Computed values

- γ-GeSe in P63mc: HSE06 hybrid DFT calculated smallest direct gap 0.324 eV; vs experiment: GeSe (Pnma): smallest direct gap 1.15 eV (single crystal, room-temperature absorption)